DFT results

* trigonal Mg₇N₂Sc₃ (P3̄m1, no. 164): r2SCAN meta-GGA volume 19 Å³/atom
* tetragonal Ga₃Ti (I4/mmm, no. 139): r2SCAN meta-GGA volume 15 Å³/atom
* trigonal BeMgMo₃O₈ (P3m1, no. 156): HSE06 hybrid DFT volume 10 Å³/atom
* CuAl5 (Cmcm): r2SCAN+rVV10 volume 15 Å³/atom
* tetragonal CaPb₄Te₅ (I4/m, no. 87): r2SCAN+rVV10 volume 34 Å³/atom
* chalcopyrite As₂BeSi: r2SCAN meta-GGA volume 19 Å³/atom
* cubic Al₂Ca₃Ge₃O₁₂ (Ia3̄d, no. 230): r2SCAN meta-GGA volume 11 Å³/atom
* monoclinic C₃Ca₂Mo₂ (C2/m, no. 12): GGA-PBEsol volume 15 Å³/atom
* rhombohedral AlOs₄Si₃ (R3, no. 146): r2SCAN meta-GGA volume 13 Å³/atom
* monoclinic CaFLaO₄ (Cm, no. 8): r2SCAN meta-GGA volume 13 Å³/atom
* orthorhombic IrOs₂Te₆ (Pnma, no. 62): r2SCAN meta-GGA volume 24 Å³/atom
* ScTi4Ni4CuGe5 (R3m): HSE06 hybrid DFT volume 15 Å³/atom
* rhombohedral silver antimony telluride (R3m, no. 160): r2SCAN+rVV10 volume 31 Å³/atom; vs experiment: AgSbTe2 (P4/mmm): volume = 27.91 Å³/atom (293 K, diffraction)
* orthorhombic Al₄Ba₄Ge₃Si (Pmm2, no. 25): r2SCAN+rVV10 volume 28 Å³/atom
* Na3Mg3Sc3TeSe8 (Cm): r2SCAN meta-GGA volume 25 Å³/atom
* tetragonal zinc cyanamide (P4₂/mmc, no. 131): r2SCAN+rVV10 volume 13 Å³/atom; vs experiment: ZnCN2 (I-42d): volume = 13.16 Å³/atom (293 K, diffraction)